{"compound": "InAs", "system": "(110) slab, slab thickness of about 13 Å", "method": "SCAN", "calculated energy gap [eV]": 0.66}
{"compound": "Mo", "space_group": "Im-3m", "system": "(110) surface, 4.5 Å film", "method": "r2SCAN+D3(BJ)-ATM+SOC", "calculated energy gap [eV]": 0.00, "observed": "bulk Mo (Im-3m): band gap = 0 eV (a metal, no gap)"}
{"compound": "SnGe5N8", "space_group": "Pm", "method": "PET-OMAD-S (machine-learned potential)", "bulk elastic modulus [GPa]": 136}
{"compound": "LiInSe2", "space_group": "Pna21", "system": "(010) surface, 8.6 Å film", "method": "PBE0@PBE", "ionization potential (IP) [eV]": 7.06}